DFT results

WC run on Zr6PdSe2 in P-62m finished: calculated band-gap energy = 0.00 eV
N12 run on C16H24Cl4CuN2 in C2 finished: net spin moment = 0.02 μB per atom
DFT-PBEsol run on Mn2Ga5 in P4/mbm, at 3 GPa finished: unit-cell edge length a = 8.623 angstrom, unit-cell parameter c = 2.637 angstrom, crystallographic density Dx = 7.766 g cm⁻³, average distance from each atom to its closest neighbor = 2.571 angstrom, shortest Ga nearest-neighbour distance = 2.541 angstrom, longest Ga bond length in the first coordination shell = 2.817 angstrom [expt.: Mn2Ga5 (κ, Hg5Mn2 type, P4/mbm) at ambient pressure: a = 8.8, c = 2.69 Å]
DFT-PBEsol run on UGa3 in Pm-3m finished: calculated band-gap energy = 0.00 eV [expt.: band gap 0 eV (a metal, no gap)]
DFT-HSE06 run on Zr2InN in P6_3/mmc finished: V/N = 17.3 Å3/atom
r2SCAN+SOC run on BaLa2Ir in R-3m finished: calculated band-gap energy = 0.00 eV
MS-PBEl run on Ti2GaC MAX phase in P63/mmc finished: density of states N(E) averaged over approximately EF ± 0.2 eV = 0.336 states/eV per atom
DFT-HSE06 run on Ti4FeZn in P4/mmm finished: V/N = 15.0 Å3/atom